Calculated properties

Mo2 Ta1 Ti1 (Fm-3m) | DFT-PBEsol | E_form: -0.12 eV/atom
TaW2MoC4 (Pmm2) | SevenNet-0 (machine-learned potential) | E_form: -0.14 eV/atom
CsCl-type LaZn (Pm-3m) | r2SCAN+SOC | E_form: -0.33 eV/atom; vs experimental value: formation enthalpy = -60 kJ/mol (give or take 0.053, at 298 K, by solution calorimetry in tin)
SrNa (Pm-3m) | PET-OMat-S (machine-learned potential) | E_form: 0.02 eV/atom
C3 Ta1 Ti1 V1 (I4mm) | PET-OMat-S (machine-learned potential) | E_form: -0.67 eV/atom
Al1 Ru2 Ti1 (P4/mmm) | DFT-PBEsol | E_form: -0.74 eV/atom
Co6 Nb1 Ta1 (P-6m2) | DFT-PBEsol | E_form: -0.25 eV/atom
AuCuIn2 (P-3m1) | DFT-PBEsol | E_form: -0.12 eV/atom
ZnTe (F-43m) | PET-OMat-S (machine-learned potential) | E_form: -0.48 eV/atom; vs experimental value: formation enthalpy = -120 kJ/mol (298 K, thermochemical tables)
C2 V1 W1 (P-3m1) | DFT-PBEsol | E_form: -0.14 eV/atom
Na1 O2 Tl1 (R-3m) | DFT-r2SCAN (remark: doubtful: it includes the strain energy of another functional's geometry) | E_form: -1.22 eV/atom
BaMg2Sb2 (P-3m1) | PBEsol+D3(BJ) | E_form: -0.77 eV/atom
Ca2PI (R-3m) | PET-OMat-S+D3(BJ) (machine-learned potential) | E_form: -1.58 eV/atom
C1 Ta1 Ti1 (R3m) | LAK (remark: doubtful: it includes the strain energy of another functional's geometry) | E_form: -0.63 eV/atom
K7 Na1 S4 (P-43m) | DFT (LDA) | E_form: -1.17 eV/atom
YScP2O8 (I-4m2) | DFT-PBE | E_form: -2.90 eV/atom